- C16H48Ge4Ga2P2 (space group P-1): DD-r2SCANH theoretical smallest direct gap 6.776 eV
- trigonal cadmium sulfide (CdS) (space group P3m1): GW (G0W0@PBE) theoretical smallest direct gap 1.884 eV; vs measured: CdS (P63mc): band gap 2.42 eV
- Sc3In2Al2N7 (space group R3m): HSE06 hybrid DFT theoretical smallest direct gap 2.587 eV
- orthorhombic lead zirconium titanium oxide (Pb2ZrTiO6) (space group Pmm2), biaxial ε∥ = -1.5%, (001) plane: PBE0 theoretical smallest direct gap 4.344 eV
- tetragonal Li2Ca2STeF2 (space group P4mm): HSE06 hybrid DFT theoretical smallest direct gap 3.047 eV, median energy of the optical transitions 6.902 eV
- triclinic C14H16N2S6 (space group P-1), at 4 GPa: HSEsol theoretical smallest direct gap 1.776 eV
- Al6N5As (space group R3), -0.5% biaxial strain in the (0001) plane: DD-RSH-CAM theoretical smallest direct gap 3.572 eV
- Au5LaS4 (space group P-1): r2SCAN meta-GGA theoretical smallest direct gap 1.356 eV
- Na4Y2ScInS8 (space group C2/m), +1% biaxial strain in the (100) plane: rVV10 theoretical smallest direct gap 1.108 eV
- Sb2Te3, isolated sheet: HSE06@PBE theoretical smallest direct gap 1.139 eV
- CsSrSb (space group P63/mmc): r2SCAN meta-GGA theoretical smallest direct gap 1.311 eV
- orthorhombic Sn2SeTe (space group Pmn21): evGW0@PBEsol theoretical smallest direct gap 1.029 eV